First-principles data

## Ir2In2B (Immm)
DFT (r2SCAN) results
remark: without LO-TO splitting
top zone-centre optical mode: 612 cm⁻¹

## Cu2SnS3 (Imm2), +1% biaxial strain in the (001) plane
DFT (r2SCAN) results
remark: without LO-TO splitting
top zone-centre optical mode: 345 cm⁻¹

## AgIn2AsS2 (I-4m2), at 2 GPa
DFT (r2SCAN) results
remark: without LO-TO splitting
top zone-centre optical mode: 306 cm⁻¹

## NiIn2 (Fm-3m)
WC results
remark: without LO-TO splitting
top zone-centre optical mode: 176 cm⁻¹

## ScGaAl2O6 (R3m)
DFT (r2SCAN) results
remark: without LO-TO splitting
top zone-centre optical mode: 745 cm⁻¹

## ZnO (F-43m)
DFT-LDA results
remark: without LO-TO splitting
top zone-centre optical mode: 403 cm⁻¹
measured: ZnO (P63mc): highest zone-centre phonon = 552 cm⁻¹ (the silent B1 mode, at 10 K, by inelastic neutron scattering, on a single crystal)

## Fr2TlInCl6 (Fm-3m)
PBEsol+SOC results
remark: without LO-TO splitting
top zone-centre optical mode: 272 cm⁻¹

## Rh2ZnIn (P4/mmm)
DFT-LDA results
remark: without LO-TO splitting
top zone-centre optical mode: 221 cm⁻¹